{"compound": "zirconium titanium vanadium nitride ZrTi₃V₂N₆", "space_group": "#25", "system": "+0.8% isotropic strain within the (001) plane", "method": "PBEsol", "cell volume per atom [Å3/atom]": 9.6}
{"compound": "Li₈GeO₆", "space_group": "#185", "system": "+3% [1-100] uniaxial strain", "method": "rigid-ion Morse (force field)", "cell volume per atom [Å3/atom]": 9.7, "experiment": "unstrained Li8GeO6 (P63cm): volume 9.37 Å³/atom (diffraction)"}
{"compound": "Ga₅P₄As", "space_group": "#160", "method": "PBEsol", "cell volume per atom [Å3/atom]": 20.6}
{"compound": "iron cobalt lead carbide Fe₃Co₃Pb₂C₂", "space_group": "#47", "method": "PBEsol", "cell volume per atom [Å3/atom]": 11.5}